Computed values

When Ga2Hf4CN (space group P-3m1) is calculated with PBEsol, the elastic constant C44 is 118.2 GPa, the Poisson's ratio (Hill average) is 0.227, the longitudinal speed of sound in a polycrystal is 5.041 km/s, the transverse speed of sound in a polycrystal is 2.995 km/s and the elastic Debye temperature is 395.8 K.
We ran HSE06 on SnPbIn2Rb2 (space group P4mm) ([001]–[110] shear strain: +1.8%) (remark: without LO-TO splitting) and found that its highest zone-center phonon is 138 cm⁻¹.
We ran r2SCAN on coesite (SiO2) (space group C2/c) (+0.5% biaxial strain in the (010) plane) (remark: without LO-TO splitting) and found that its highest zone-center phonon is 1222 cm⁻¹. In experiments on unstrained SiO2 (rutile (stishovite), P42/mnm), the highest zone-centre phonon is 967 cm⁻¹ (Raman scattering).
When ordered Sc0.25Ga0.5Al0.25N (space group P3m1) is calculated with PBEsol, the lowest optical phonon at the zone centre (negative if imaginary) is 92.49 cm⁻¹, the mean electronic relative permittivity is 5.933, the long-wavelength refractive index (mean over directions) is 2.436 and the birefringence (extraordinary less ordinary index) is 0.002.
When lithium nickel oxide (LiNiO2) (space group P21/c) is calculated with PBEsol, the formation energy is -1.3 eV per atom. Experiment gives LiNiO2 (R-3m) a formation enthalpy of -1.537 eV/atom (powder, 298 K, high-temperature oxide melt drop solution calorimetry).
We ran PBEsol on ordered Mg0.25Hg0.25Zn0.5Se (space group P-4m2) ((001)-plane biaxial strain: -4.5%, cell clamped out of plane) (remark: without LO-TO splitting) and found that its highest zone-center phonon is 360 cm⁻¹.
We ran HSE06 on Zr2Hf2CN3 (space group Cmmm) and found that its computed band gap is 0.0 eV.
When Ge3O4 (space group Pbam) is calculated with PET-MAD-S 1.6 (machine-learned potential), the mean lattice thermal conductivity at 300 K is 8.937 W/(m K) and the mean lattice thermal conductivity at 300 K with a single isotope of each element is 9.267 W/(m K).
When SrCs2I3Cl (space group Immm) is calculated with r2SCAN+D4, the computed smallest direct gap is 4.611 eV.
We ran MS-B86bl on Pt2Hf (space group Cmcm) and found that its volume is 17 Å³ per atom.
When Zr4RhGa (space group I422) is calculated with PBEsol, the formation energy is -0.5 eV per atom.
We ran rVV10 on YSeI (space group Pmmn) (on the lattice of YSI) and found that its lowest optical phonon at the zone centre (negative if imaginary) is 36.78 cm⁻¹.
We ran SevenNet-0 (machine-learned potential) on K3H2F (space group I4/mmm) and found that its elastic constant C44 is 9.24 GPa, its Poisson's ratio (Hill average) is 0.295, its longitudinal speed of sound in a polycrystal is 4.681 km/s, its transverse speed of sound in a polycrystal is 2.524 km/s and its elastic Debye temperature is 302.1 K.
When SiAs (space group I4mm) is calculated with r2SCAN, the density is 4.622 g/cm³, the mean distance to the nearest neighbour is 2.412 Å, the lattice constant a is 3.579 Å, the lattice constant c is 5.778 Å and the mean distance from the Si site to its 5 nearest neighbours is 2.543 Å. In experiments on SiAs (C2/m), the density is 3.76 g/cm³.
We ran r2SCAN on ordered Hg0.4Zn0.6Se0.4Te0.6 (space group R3m) (remark: without LO-TO splitting) and found that its highest zone-center phonon is 225 cm⁻¹.
When BiSI (space group P21/m) is calculated with r2SCAN+D3(BJ), the volume is 35 Å³ per atom. Experimentally, BiSI (Pnma) has a volume of 29.62 Å³/atom (diffraction).
When HfSSe (space group P3m1) ((0001)-plane biaxial strain: -2.4%, cell clamped out of plane) is calculated with PBE0-1/3, the computed band gap is 1.7 eV.
We ran r2SCAN on AuSbS (space group Pmn21) (remark: doubtful: it relaxed to a cell whose proportions differ from the given one's by over 8%) and found that its formation energy is -0.1 eV per atom.
When beta-gallium oxide (biaxially strained by +1% in the (001) plane) is calculated with r2SCAN, the lowest optical phonon at the zone centre (negative if imaginary) is 111.3 cm⁻¹, the mean electronic relative permittivity is 3.794 and the long-wavelength refractive index (mean over directions) is 1.948. In experiments on unstrained Ga2O3 (C2/m), the electronic permittivity is 3.7 (square of refractive index) and the refractive index is 1.92 (at 589 nm).
When AlGaInN3 (space group Cm) is calculated with PBEsol (remark: doubtful), the hole mass (harmonic mean over directions) is 0.393 m_e.
We ran r2SCAN on Al3V2 (space group C2/m) (remark: without LO-TO splitting) and found that its highest zone-center phonon is 378 cm⁻¹.
When WC-type hafnium monosulfide is calculated with RPA@r2SCAN, the formation energy is -1.7 eV per atom.
When Sn4Cu3 (space group C2/m) ([100]–[010] shear strain: +2.25%) is calculated with r2SCAN, the density of states within about 0.2 eV of the Fermi level is 0.341 states/eV per atom, the energy relative to the unstrained cell is 1.076 meV/atom and the shear stress is 0.743 GPa.
We ran r2SCAN+SOC on InScSr (space group P4/nmm) and found that its density of states within about 0.2 eV of the Fermi level is 0.319 states/eV per atom.